Simulation summary

According to PBE, ilmenite NaSbO₃ [R3̄] (-1.2% isotropic strain within the (0001) plane) has a static dielectric constant of 7.8.
According to GLLB-SC, WMo₃S₆Se₂ [Cm] (+4.5% isotropic strain within the (100) plane) has a calculated lowest direct band-gap energy E_dir of 1.037 eV.
According to r²SCAN, TaNbRu₆ [P4/mmm] (uniaxially strained by +1.5% along [100], zero transverse strain) has a calculated Eg of 0.00 eV.
As measured, Mg3P2 (Pn-3m) has a volume of 20.75 Å³/atom (diffraction). According to r²SCAN, Mg3P2 [P-3m1] has a volume of 19.3 A^3/atom.